I substituting for Se in InGaSSe [R3m] (1 in 7) was studied in MACE-MPA-0+D3(BJ) (machine-learned potential), where its energy of substitution equals -0.13 eV.
Within DFT-PBE, Al2NiPt(100) [Pmn21] (8.3 Å thick film) is found to have a work function Φ of 4.75 eV.
When NbSn0.3333 (alloy, Pm-3n) is measured, the formation enthalpy is -0.1678 eV/atom (298 K, Knudsen effusion mass spectrometry at high temperature). A15 SnNb3 was studied in PET-MAD-S 1.6 (machine-learned potential), where its formation enthalpy equals -0.22 eV per atom.
In experiments on InN (P63mc), the electron affinity is 5.8 eV (approximate). w-InN(10-10) (9.3 Å thick film) was studied in optB88-vdW, where its conduction band minimum below the vacuum level equals 4.85 eV.
Within MACE-MPA-0 (machine-learned potential), CdGePAs(11-20) [R3m] (10.2 Å thick film) is found to have an E_surf of 0.11 J/m².
The (110) surface of Cs2LiCl3 [Cmcm] (8.4 Å film) was studied in DFT-PBE, where its E_surf equals 0.15 J/m².
Within DFT-PBEsol, AlZnPt5Pd [I212121] is found to have a calculated band gap of 0.00 eV.
SnGe2SeTe2(010) [Cm] (10.4 Å thick film) was studied in DFT-PBEsol, where its E_surf equals 0.37 J/m².